{"compound": "fcc Ir", "space_group": "Fm-3m", "method": "PBEsol", "bulk modulus B [GPa]": 388, "measured": "bulk modulus = 355 GPa"}
{"compound": "MgGa2GeN4", "space_group": "I-4, no. 82", "method": "PET-OMAD-S (machine-learned potential)", "bulk modulus B [GPa]": 167}
{"compound": "rock-salt rubidium bromide", "space_group": "Fm-3m, no. 225", "method": "PET-OMAD-S (machine-learned potential)", "bulk modulus B [GPa]": 12, "measured": "bulk modulus = 13.24 GPa (NaCl structure, ultrasonic)"}
{"compound": "VRuSi", "space_group": "F-43m", "method": "MACE-MPA-0 (machine-learned potential)", "bulk modulus B [GPa]": 184}
{"compound": "SrTl", "space_group": "Pm-3m, no. 221", "method": "PET-OMAD-S (machine-learned potential)", "bulk modulus B [GPa]": 27}
{"compound": "Zn4Te3Se", "space_group": "P-43m, no. 215", "method": "PBEsol", "bulk modulus B [GPa]": 53}
{"compound": "ScInN2", "space_group": "I-42d, no. 122", "method": "PET-OMat-S (machine-learned potential)", "bulk modulus B [GPa]": 125}
{"compound": "TiNbCo6", "space_group": "P-6m2, no. 187", "method": "SevenNet-l3i5 (machine-learned potential)", "bulk modulus B [GPa]": 212}